Crystal, Space group, System, Method, Remark, Result, expt.
Gd2BiO2, I4/mmm, -, LAK, -, density of states within about 0.2 eV of the Fermi energy 0.126 states/eV per atom; DOS spin polarization near E_F -2.27 %; maximum local spin moment 6.712 μB, -
Cd2SeTe, P3m1, +2.4% biaxial strain in the (0001) plane, HSE06@PBE, -, computed direct band gap 0.832 eV, -
AlGaO₃, R3̄c, -, HSE06@PBE, -, computed direct band gap 4.801 eV, "AlGaO3 (alloy, R-3c): band gap = 6.45 eV (film, XPS energy-loss onset)"
tetragonal MnCuAs, P4/nmm, -, MACE-MPA-0 (machine-learned potential), -, mean atomic volume 15 Å3/atom, -
ordered Sc₀.₅In₀.₅N, P4/mmm, "+2.25% shear, axes [100] and [001]", WC, -, computed band gap 0.5 eV, -
VInSr₂O₆, Fm3̄m, -, r2SCAN meta-GGA, -, mean atomic volume 13 Å3/atom, -
CoW₇, Im3̄m, -, GGA-PBEsol, -, formation enthalpy 0.1 eV per atom, -
GaAl3N4, P3m1, "+1.6% uniaxial strain along [0001], other dimensions held", WC, -, strain energy 3.175 meV atom⁻¹; uniaxial stress (tension positive) 5.834 GPa, -
MoSTe, -, sheet, LDA (VWN), -, orientationally averaged effective hole mass (harmonic average) 5.817 m_e, -
MgO, Fm-3m, -, PBE0@PBE, -, computed band gap 6.9 eV, "band gap = 8.0 eV (rock-salt, approximate value)"
AuLuGe, P6₃mc, -, GGA-PBE, -, a-axis lattice constant 4.448 Å; unit-cell edge length c 7.170 Å; ρ 12.02 g/cm3; average nearest-neighbor distance 2.751 Å, "a = 4.378, c = 7.114 Å (diffraction)"
AsSbSeTe₂, -, freestanding sheet, HSEsol, -, E_vac − E_VBM 5.3 eV, -
AlTiN₂, P4/mmm, -, MACE-MPA-0 (machine-learned potential), -, polycrystalline shear modulus in the Voigt-Reuss-Hill approximation 142.9 GPa; aggregate Young's modulus Y (VRH) 356.8 GPa; elastic constant C11 458.4 GPa; elastic constant C12 120.8 GPa; elastic constant C13 155.2 GPa; elastic constant C33 354.8 GPa, "Ti0.5Al0.5N (alloy): Young's modulus = 450 GPa (film, approximate, sputtered coating, residual stress -1.5 GPa)"
Ba2SrTi3O9, P3m1, -0.75% biaxial strain in the (001) plane, rigid-ion Morse (force field), doubtful, mean atomic volume 12 Å3/atom, -
AuAlO2, R-3m, -, GGA-PBE, -, compression modulus 173 GPa, -
BiV₃Tl₂O₈, C2/m, -, PBE+U, -, formation enthalpy -1.9 eV per atom, -